Calculated properties

Within DFT-PBE, ZrVGe in No. 139 is found to have a mean atomic volume of 17 Å3/atom.
Ge(AsO4)(OH)·H2O in P-1 was studied in r²SCAN+rVV10, where its mean atomic volume equals 10 Å3/atom.
LuSBr in No. 14 was studied in DFT-r2SCAN, where its mean atomic volume equals 25 Å3/atom.
K3Cr4O12 in R3 was studied in r²SCAN+U, where its mean atomic volume equals 16 Å3/atom.
diamminenickel(II) iodide in No. 5 was studied in r²SCAN+rVV10, where its mean atomic volume equals 16 Å3/atom.
BaCuThPS₂ in No. 63 was studied in DFT-HSE06, where its mean atomic volume equals 25 Å3/atom.
K₂SrSnI₆ in No. 10 was studied in DFT-r2SCAN, where its mean atomic volume equals 54 Å3/atom.
Within DFT-r2SCAN, MnCoIr₂ in No. 123 is found to have a mean atomic volume of 13 Å3/atom.
K3Pt4Au2 in Imma was studied in DFT-r2SCAN, where its mean atomic volume equals 20 Å3/atom.
Within DFT-r2SCAN, LiNd₂RuO₆ in No. 14 is found to have a mean atomic volume of 12 Å3/atom.
Within DFT-r2SCAN, K₂Fe₅S₆ in No. 22 is found to have a mean atomic volume of 23 Å3/atom.
GdRu₆P₄ in No. 187 was studied in DFT-r2SCAN, where its mean atomic volume equals 14 Å3/atom.
LaPdH₃ in No. 187 was studied in DFT-r2SCAN, where its mean atomic volume equals 14 Å3/atom.
Within DFT-r2SCAN, NaGeB₆P in No. 38 is found to have a mean atomic volume of 12 Å3/atom.
Within DFT-r2SCAN, copper(II) nitrate in No. 15 is found to have a mean atomic volume of 15 Å3/atom. In the lab, Cu(NO3)2 (Pmn21) shows a volume of 12.92 Å³/atom (diffraction).
RbCu₂O₃ in No. 141 was studied in DFT-r2SCAN, where its mean atomic volume equals 14 Å3/atom.
KSnBi in No. 186 was studied in r²SCAN+rVV10, where its mean atomic volume equals 38 Å3/atom.
Within r²SCAN+rVV10, CZTS in No. 82 is found to have a mean atomic volume of 20 Å3/atom. As measured, it has a volume of 20.02 Å³/atom (293 K, diffraction).
Within DFT-r2SCAN, Sc₃SiC₄ in No. 71 (NSP calculation) is found to have a mean atomic volume of 11 Å3/atom.
Within r²SCAN+rVV10, GaClF₂ in No. 12 is found to have a mean atomic volume of 16 Å3/atom.
Y₃Ni₂Al₂Si₂ in No. 38 was studied in DFT-r2SCAN, where its mean atomic volume equals 18 Å3/atom.
Within DFT-HSE06, cesium cadmium triiodide in No. 65 is found to have a mean atomic volume of 53 Å3/atom.
Rb2O in P-6 was studied in DFT-r2SCAN, where its mean atomic volume equals 24 Å3/atom. Experiment gives Rb2O (Fm-3m) a volume of 25.52 Å³/atom (diffraction).
Be3As2 in P42/nmc was studied in r²SCAN+rVV10, where its mean atomic volume equals 15 Å3/atom.